SnGe6As (space group P-3m1)
functional: DFT-r2SCAN
formation energy: 0.00 eV per atom

Rh (space group P-31m)
functional: DFT-r2SCAN
largest atomic moment: 0.73 μB
magnetisation: 0.16 T
size of the spin polarisation at Fermi level: 12 %

Ni(BF4)F (112) (space group I-4)
functional: r²SCAN+U
surface energy: 0.36 J/m²

Ce15Cu2O32 (space group I4/mmm)
functional: r²SCAN+U
remark: the magnetic order is undecided
largest atomic moment: 0.61 μB
magnetisation: 0.00 T
lead of parallel spins over the best other order: 0.0 meV per magnetic atom

B2ONH (space group Pnma)
functional: r²SCAN+rVV10
density: 1.85 g/cm³
cohesive energy: 5.90 eV/atom

Rb2Au (space group P-3m1)
functional: r²SCAN+rVV10
remark: the magnetic order is undecided
largest atomic moment: 0.02 μB
magnetisation: 0.03 T
size of the spin polarisation at Fermi level: 1 %

Cu3Nb2O8 (space group P-1)
functional: DFT-HSE06
computed band gap: 3.24 eV
lab value: Cu3Nb2O8 (P-1): band gap 2.5 eV (film, 145 nm, 295 K, UV-vis absorption edge)

CsCu5O3 (space group P-3m1)
functional: r²SCAN+U+rVV10
bulk modulus: 52 GPa

Fe2MnSi (space group P42/mmc), (102) surface
functional: DFT-r2SCAN
work function: 4.29 eV

LiAsO3 (space group Pnna), interstitial H
functional: the study of a defect in DD-RSH-CAM (with r²SCAN+rVV10's lattice and size correction)
interstitial hydrogen's donor level below the conduction-band bottom, by DD-RSH-CAM: 1.67 eV
defect's acceptor level by DD-RSH-CAM, above the valence-band top: 4.86 eV
defect's deepest level by DD-RSH-CAM, from the nearer band edge: 1.67 eV
formation energy of interstitial H⁺ at the valence-band top, from H2 gas, by DD-RSH-CAM: -3.39 eV

TlCuMg23Cd7S32 (space group Cm)
functional: r²SCANh
net magnetic moment: 0.00 μB per atom

KSbF5 (space group P1)
functional: r²SCAN+rVV10
bulk modulus: 19 GPa

Li2CuSbS4 (110) (space group I-42m)
functional: DFT-r2SCAN
surface energy: 0.42 J/m²

Cu3Ti2Ta2O12 (211) (space group Pn-3)
functional: r²SCAN+U
remark: may be polar
surface energy: 1.49 J/m²

Ru3GaGe2 (131) (space group Cmmm)
functional: PET-MAD, on structures that it relaxed and DFT didn't
remark: on (131), C next to Ga and Ru, O to Ge and Ru
energy of CO's fragments side by side by a learned potential, which relaxed the structures: 0.36 eV

RbMgAs (001) (space group P4/nmm)
functional: HSE06, as a correction to r²SCAN+rVV10
ionisation energy by HSE06: 1.91 eV
electron affinity by HSE06 at the most stable face: -0.25 eV